## nickel selenite (NiSeO3) (C2/m, monoclinic)
r2SCAN+U+rVV10 results
largest spin moment within a sphere: 1.69 μB
best other order less best altermagnet: -1.2 meV per magnetic atom
experiment: NiSeO3 (perovskite, Pnma): ordered moment 2.11 μB (for Ni, 2.3 K, neutron powder diffraction)

## SrFeGaP (strontium iron gallium phosphide) (P4/nmm, tetragonal)
r2SCAN meta-GGA results
largest spin moment within a sphere: 2.46 μB

## Rb2Fe2Cl7 (rubidium iron chloride) (C2/m, monoclinic)
r2SCAN+U+rVV10 results
largest spin moment within a sphere: 3.71 μB

## silver hexachlororhenate (Ag2ReCl6) (R-3, rhombohedral)
r2SCAN+rVV10 results
largest spin moment within a sphere: 1.77 μB

## delta-plutonium (Fm-3m, cubic)
r2SCAN meta-GGA results
largest spin moment within a sphere: 4.83 μB

## Ta4FeAl (P4/mcc)
r2SCAN meta-GGA results
largest spin moment within a sphere: 1.66 μB

## ZnFeNpO6 (zinc iron neptunium oxide) (P-31c, trigonal)
r2SCAN+U results
largest spin moment within a sphere: 4.02 μB
best other order less best altermagnet: -8.4 meV per magnetic atom

## CaRhF6 (calcium rhodium fluoride) (C2/m, monoclinic)
r2SCAN meta-GGA results
largest spin moment within a sphere: 0.58 μB

## YTiIrO6 (yttrium titanium iridium oxide) (C2/c, monoclinic)
r2SCAN meta-GGA results
largest spin moment within a sphere: 0.81 μB

## CaCoP2O7 (P-1)
r2SCAN+U results
largest spin moment within a sphere: 2.66 μB

## URh2Ge2 (I4/mmm)
r2SCAN meta-GGA results
largest spin moment within a sphere: 2.49 μB

## Cu2Mg3(PO4)3 (C2/c)
r2SCAN+U results
largest spin moment within a sphere: 0.70 μB

## ThCr2Si2-type LaCo2P2 (I4/mmm, tetragonal)
r2SCAN meta-GGA results
largest spin moment within a sphere: 0.70 μB
experiment: ordered moment 0.44 μB (tetragonal ThCr2Si2-type, for Co, neutron powder diffraction)

## Ce3Al (P63/mmc)
r2SCAN meta-GGA results
largest spin moment within a sphere: 0.78 μB
best other order less best altermagnet: -27 meV per magnetic atom

## LiVMoO4Cl (P21/m)
r2SCAN+U results
largest spin moment within a sphere: 2.05 μB

## Fe3RhIr12 (P4/mmm)
r2SCAN meta-GGA results
largest spin moment within a sphere: 3.24 μB